First-principles data

With r2SCAN+rVV10, we obtain for Ca2BiF (Cmcm) a net spin moment of 0.00 Bohr magnetons per atom.
Calculations on the (110) surface of Cs₃AsS₄ (cesium tetrathioarsenate) (I-43m) with r2SCAN meta-GGA yield an E_vac − E_VBM of 3.73 eV.
Calculations on the (110) surface of Ca2 Ge1 Pd2 (Fdd2) with r2SCAN meta-GGA yield a γ_surf of 1.05 J m⁻².
Calculations on Ho1 O3 V1 (Pnma) with r2SCAN+U yield a shear modulus G of 91 GPa and an elastic modulus (E) of 238 GPa.
Calculations on the (011) surface of Ba2CdAs2 (Cmc21) with r2SCAN+rVV10 yield a γ_surf of 0.71 J m⁻².
Calculations on the (113) surface of KClO2 (Cmcm) with r2SCAN meta-GGA yield an E_vac − E_VBM of 4.26 eV.
Calculations on ordered Hf₀.₅Zr₀.₅O₂ (I4₁md) (no spin) with r2SCAN meta-GGA yield a bulk modulus B of 220 GPa.
With diffusion Monte Carlo on cohesion (with LDA's fixed nodes), we obtain for Rb2LiCl3 (Cmcm) a DMC atomization energy per atom of 3.46 eV atom⁻¹.
Calculations on the (112) surface of Ho1 Pt5 Si1 (P4/mmm) with r2SCAN meta-GGA yield a workfunction of 4.88 eV.
With DFT (PBEsol), we obtain for rock-salt yttrium antimonide (Fm-3m) an enthalpy of formation of -1.21 eV atom⁻¹. In the lab, it shows a formation enthalpy of -249.3 kJ/mol (powder, high-temperature direct synthesis calorimetry).
Calculations on In5 Sc3 (Cmmm) with r2SCAN meta-GGA yield a shear modulus G of 38 GPa and an elastic modulus (E) of 95 GPa.
With r2SCAN+rVV10, we obtain for N2 S1 Zr2 (P6₃/mmc) a bulk modulus B of 175 GPa.
With r2SCAN meta-GGA, we obtain for Hf4 Tc1 Zn3 (P4/mmm) a volumetric mass density of 11.90 g/cm³, an energy relative to competing phases of -1 meV atom⁻¹, an atomization energy per atom of 4.91 eV atom⁻¹ and a DOS at the Fermi level of 0.33 per eV per atom.
Calculations on In1 Mg2 N4 P1 (Pmn2₁) with r2SCAN meta-GGA yield an atomic volume of 11.9 A^3/atom.
Calculations on NbMo5 (Cmmm) with r2SCAN meta-GGA yield an enthalpy of formation of -0.06 eV atom⁻¹.
With HSE06 hybrid DFT, we obtain for trirutile Ta₂VO₆ a calculated band gap of 1.62 eV.